Simulation summary

1. NaH (Fm-3m), -1% biaxial strain in the (001) plane: hybrid DFT (HSE06) computed band gap 4.83 eV
2. Ti₄Co₅Ni (P4/mmm, tetragonal), +1% equibiaxial strain in (110), other strain components zero: DFT (PBEsol) computed band gap 0.00 eV
3. 10H-SiC (P3m1, trigonal), (0001) plane strained biaxially by +3.6%: HSE06@PBE computed band gap 2.67 eV [observed: unstrained SiC (4H polytype, P63mc): band gap = 3.26 eV]
4. ZrWMo (Imma), -0.5% biaxial strain in the (001) plane: LDA (VWN) computed band gap 0.00 eV
5. VMo₃P₄ (Pmm2, orthorhombic), under uniaxial strain of +3% in the [001] direction, other dimensions fixed: LAK computed band gap 0.00 eV
6. Pd3Li (Pm-3m), on the lattice of Pd3Sn: DFT (PBE) computed band gap 0.00 eV
7. KZn₂Ga₂ (P4/nmm, tetragonal): PW91 computed band gap 0.00 eV
8. mitrofanovite Pt₃Te₄, +1.6% equibiaxial strain in (0001), other strain components zero: DFT (LDA) computed band gap 0.00 eV [observed: unstrained Pt3Te4 (trigonal layered mitrofanovite, R-3m): band gap = 0 eV (metallic, no gap)]